First-principles data

| Compound | Space group | experiment | Functional | Elastic shear modulus [GPa] | Tensile modulus [GPa] |
|---|---|---|---|---|---|
| Re3B | R-3c | - | r²SCAN | 164 | 427 |
| KAl2GeAs | P-3m1 | - | r2SCAN+rVV10 | 32 | 78 |
| Sc3ZrC2N2 | P4/mmm | - | r²SCAN | 140 | 340 |
| K7Pd6(Se2)3(BF4)Se6 | R3m | - | r²SCAN | 12 | 32 |
| ZnMo2O4 | Imma | - | r2SCAN+U | 45 | 123 |
| NbF3 | Pm-3m | - | r²SCAN | 28 | 77 |
| SiAsS | Pnma | - | r²SCAN | 23 | 56 |
| AuSbTe3 | R3m | - | r2SCAN+D4 | 20 | 55 |
| VWO4 | Pc | - | r2SCAN+U+rVV10 | 87 | 230 |
| PaUTi | C2/m | - | r²SCAN | 94 | 214 |
| Ta3W2B | Cmcm | - | r²SCAN | 107 | 282 |
| MoSi2 | P6_222 | MoSi2 (I4/mmm): Young's modulus = 440 GPa (at room temperature); MoSi2 (tetragonal, I4/mmm): shear modulus = 166.5 GPa (about 96% dense, 6.041 g/cc) | r²SCAN | 183 | 430 |
| HgGaAlGeAs4 | P222 | - | r²SCAN | 36 | 90 |
| ErHf3Ru4 | Im-3m | - | r²SCAN | 97 | 249 |
| LiCl | P63mc | LiCl (NaCl structure, Fm-3m): Young's modulus = 47.97 GPa (polycrystal, 298 K, Voigt-Reuss-Hill average of single-crystal constants, from single-crystal elastic constants); LiCl (rock salt, Fm-3m): shear modulus = 19.26 GPa (295 K, Hill average of measured single-crystal constants, ultrasonic pulse) | r²SCAN | 9 | 25 |
| NaPbLaTe3 | Imm2 | - | r2SCAN+rVV10 | 20 | 50 |
| Nd2BeO4 | P2_1/c | - | r²SCAN | 71 | 182 |
| Cu2PdO3 | P4_2/mmc | - | r2SCAN+U | 27 | 76 |
| Si6P | Pnma | - | r²SCAN | 36 | 96 |
| Cu2Be13Te14 | P2221 | - | r2SCAN+rVV10 | 40 | 100 |
| La3Au3As4 | I-43d | - | r²SCAN | 33 | 88 |
| Mg3N2 | R3m | - | r²SCAN | 69 | 173 |
| TlAl3As4 | I-42m | - | r2SCAN+rVV10 | 38 | 96 |
| LiBO2 | Pca2_1 | - | r²SCAN | 122 | 295 |